## rhombohedral RuCo(11$\bar{2}$0) slab (No. 166), 9.0 Å thick film
DFT-LDA results
calculated band gap: 0.00 eV

## germania (GeO$_{2}$), (001)-oriented slab, ≈9-Å-thick layer
optB88-vdW results
ionization potential: 8.18 eV

## β-Ga2O3 (C2/m), (100) surface, 11.9 Å film
optB88-vdW results
ionization potential: 7.28 eV

## monoclinic PtSnTe$_{4}$ (No. 10)
PBE+D3(BJ) results
density of states within about 0.4 eV of the Fermi level: 0.400 states/eV per atom

## CuZnO2, (110) film, about 8 Å thick ({110} on the underlying tetragonal axes), with Mg for the outermost Cu
DFT (PBEsol) results
mean distance to the nearest neighbour: 1.928 Å
height between the outermost atoms: 4.843 Å
distance from a replaced site to the nearest atom of the rest of the film: 1.962 Å

## TiPb2S6 (P-3m1), In substituting for Pb, 1 in 8
DFT-LDA results
remark: doubtful: it includes the strain energy of another functional's geometry
substitution energy: -0.82 eV

## orthorhombic PdPtFe$_{2}$(110) slab (No. 47), 8.7 Å thick film
DFT (PBEsol) results
surface energy: 2.07 J/m2

## rhombohedral ZnHgSe$_{2}$ (No. 160), Au at the Hg position, site fraction 1/7
RPBE results
remark: doubtful
net spin moment of the cell: 0.000 μB
largest spin moment on one atom: 0.000 μB

## tetragonal Bi$_{3}$MgLi$_{4}$ (No. 139)
DFT (PBE) results
remark: doubtful
density of states within about 0.4 eV of the Fermi level: 0.409 states/eV per atom

## Sn7C (P-43m)
DFT-LDA results
volume: 28.5 Å³/atom

## monoclinic magnesium metavanadate (MgV$_{2}$O$_{6}$) (No. 12)
LDA+U results
calculated band gap: 2.71 eV

## cubic germanium telluride(100) slab, 6.0 Å thick film
DFT (PBE) results
remark: doubtful: it includes the strain energy of another functional's geometry
surface energy: 0.08 J/m2

## orthorhombic InNiPdSb(100) slab (No. 31), 3.6 Å thick film
r2SCAN+rVV10 results
density of states within about 0.2 eV of the Fermi level: 0.643 states/eV per atom

## HfZr2N3 (P-3m1), (10-10) surface, 5.5 Å film
DFT (PBEsol) results
surface energy: 2.87 J/m2

## Janus SnSSe (No. 156), isolated sheet, 3-layer-thick film
PBE+D3(BJ) results
remark: doubtful
electron affinity: 5.01 eV

## triclinic AlMnO$_{3}$ (No. 2)
r2SCAN+rVV10 results
largest spin moment on one atom: 3.182 μB

## rhombohedral Si$_{2}$GeSn(11$\bar{2}$0) slab (No. 160), H-passivated thin film, t = 6.1 Å
DFT (PBEsol) results
electron affinity: 3.39 eV

## rhombohedral GaInS$_{2}$ (No. 160)
r2SCAN meta-GGA results
calculated smallest direct gap: 1.377 eV

## trigonal Zn$_{2}$Cd$_{2}$S$_{3}$Te (No. 156)
DFT (PBE) results
lattice constant a: 4.119 Å
lattice constant c: 13.78 Å

## ilmenite-type ZnTiO3 (R-3), (0001) surface, 18.4 Å film
PBE+U results
ionization potential: 6.14 eV

## M-type LuTaO4 (C2/c)
DFT (PBE) results
volume: 11.8 Å³/atom
expt.: LuTaO4 (P2/c): volume 11.92 Å³/atom (diffraction)

## monoclinic CdMg$_{4}$Se$_{5}$ (No. 8), neutral vacant Mg site (site 3 of 4), cell size N$_{atoms}$ = 30
PBE+D3(BJ) results
net spin moment of the cell: 1.979 μB
largest spin moment on one atom: 0.413 μB

## LaScSi2O7 (C2), neutral Si vacancy, 33-atom cell
DFT (PBEsol) results
net spin moment of the cell: 2 μB
largest spin moment on one atom: 0.807 μB

## monoclinic Ga$_{2}$InN$_{2}$Sb (No. 8), neutral vacant Sb site, 30-atom cell, chemical potentials of the pure elements
DFT (PBEsol) results
formation energy: 0.14 eV

## fluorite-type In$_{2}$Pt
LDA (VWN) results
density of states within about 0.4 eV of the Fermi level: 0.428 states/eV per atom

## tetragonal tellurium (Te) (No. 123), Se substitutional (site 1 of 2), 12.5% Se doping
DFT (PBEsol) results
density of states within about 0.4 eV of the Fermi level: 0.553 states/eV per atom

## Sc5InN6 (C2/m)
DFT-LDA results
formation energy: -2.17 eV/atom

## wurtzite magnesium telluride(11$\bar{2}$0) slab, 9.1 Å thick film
r2SCAN meta-GGA results
electron affinity: 2.85 eV

## monoclinic Ti$_{3}$HfN$_{4}$ (No. 12), O at the N position (next to 2 Hf and 4 Ti), 25% O doping
DFT-LDA results
density of states within about 0.4 eV of the Fermi level: 0.395 states/eV per atom

## WMoTe4 (P-6m2), neutral Mo-on-Te antisite (next to 3 Mo), 24-atom cell, from the pure elements
MACE-MPA-0 (machine-learned potential) results
remark: doubtful: it includes the strain energy of another functional's geometry
formation energy: 3.31 eV

## In2Ga3AlAs6 (Cm)
r2SCAN meta-GGA results
lattice constant a: 21.31 Å
lattice constant b: 4.095 Å
lattice constant c: 6.752 Å
density: 5.159 g/cm³
mean distance to the nearest neighbour: 2.481 Å
β of the conventional cell: 90.04 °

## GeSiO4 (C2)
HSE06@PBE results
calculated band gap: 6.07 eV